Computed values

Task: estimate the GW (G₀W₀@PBE) result for cubic perovskite PbSnO₃.
Answer: theoretical band gap 2.2 eV
In the lab, PbSnO3 (Fd-3m) shows a band gap of 2.8 eV (powder, UV-vis diffuse reflectance).

Q: What does DFT (LDA) give for RuPtS₄ [Cmmm] (at 9 GPa)?
A: The theoretical band gap is 0.0 eV.

Q: What does HSE06@PBE give for Cd2SnO4 [Pbam]?
A: The theoretical band gap is 1.8 eV.

Q: What does PBE0@PBE give for NaHTeO₄ [P2₁/c]?
A: The theoretical band gap is 5.0 eV.

Q: What does HSE06@PBE give for β-Si₃N₄ [P6₃/m] (-0.8% biaxial strain in the (11-20) plane)?
A: The theoretical band gap is 5.9 eV.
Measurements on unstrained Si3N4 (amorphous) find a band gap of 5.0 eV (298 K).

Q: What does MS2 give for Cs2TlMnF6 [Fm-3m]?
A: The theoretical band gap is 0.0 eV.

Task: estimate the GLLB-SC result for hexagonal Ge2Sb2Te5 [P-3m1] (-2.4% biaxial strain in the (0001) plane, other dimensions held).
Answer: theoretical band gap 0.3 eV
Experimentally, unstrained Ge2Sb2Te5 (hexagonal, P-3m1) has an optical gap of 0.5 eV.

Q: What does DFT-PBE give for Zn₇S₄Se₃ [R3m] (R3m order with 29% unlike pairs)?
A: The theoretical band gap is 1.5 eV.

Q: What does LAK give for FeNbO₄ [Cmmm] (no spin)?
A: The theoretical band gap is 0.0 eV.
As measured, FeNbO4 (phase not stated) has an optical gap of 2.05 eV (indirect, photoelectrolysis quantum efficiency).

Task: estimate the DFT-HSE06 result for Ba₂SiN₂Cl₂ [C2/m] (on the lattice of Sr2SiN2Cl2).
Answer: theoretical band gap 4.1 eV

Task: estimate the LAK result for IrAg [Cmmm].
Answer: theoretical band gap 0.0 eV

Task: estimate the DFT-PBEsol result for KAuTe₅ [Ibam].
Answer: theoretical band gap 0.4 eV

Task: estimate the PBE0@PBE result for Sr₂LaNbO₆ [Pmm2] (+3% biaxial strain in the (001) plane).
Answer: theoretical band gap 4.6 eV

Task: estimate the rSCAN result for TiIrCo₂ [P4/mmm] (+0.5% biaxial strain in the (110) plane).
Answer: theoretical band gap 0.0 eV

Task: estimate the DFT (LDA) result for Ga₂AlB₂N₅ [Imm2].
Answer: theoretical band gap 2.8 eV

Q: What does PBE+D3 give for Zn2GeSiN4 [P21] (+4.5% biaxial strain in the (100) plane, other dimensions held)?
A: The theoretical band gap is 2.0 eV.